First-principles data

crystal  space group  case  theory  volume [A^3/atom]  lab value
Ga2 Li2 S3 Te1  C2  -  PBEsol+D3(BJ)  21  -
Ag2 Fe1 S4 Sn1  Fmm2  +2% biaxial strain in the (001) plane  DFT (PBEsol)  22  unstrained Ag2 Fe1 S4 Sn1 (I-42m): volume 22.57 Å³/atom (diffraction)
Hf1 S8 V1 Zr2  C222  -  MACE-MPA-0 (machine-learned potential)  23  -
hexagonal SrNiO3  P63/mmc  -3% uniaxial strain along [1-100]  PET-OMat-S+D3(BJ) (machine-learned potential)  12  -
Co4 Ni3 Pt1  C2/m  -2.25% biaxial strain in the (100) plane  DFT (PBEsol)  11  -
Cd1 O4 Sn1 Zn2  P3m1  -  DFT-LDA  14  -
Al1 Cu1 Pt2  P2/m  -  DFT-LDA  14  -
NbVO5  P4/nmm  +2% uniaxial strain along [001]  PET-OMAD-S (machine-learned potential)  14  -
Al1 C4 W2 Zr1  C2/m  -  SevenNet-0 (machine-learned potential)  11  -
O6 Te1 W1  Cmmm  -0.8% biaxial strain in the (100) plane  DFT (PBEsol)  14  -
Ag7Cu3  C2/m  at 12 GPa  MACE-MPA-0 (machine-learned potential)  15  -
Sc4NiPt3Cu4Sn4  P-43m  +1% biaxial strain in the (001) plane  r2SCAN meta-GGA  17  -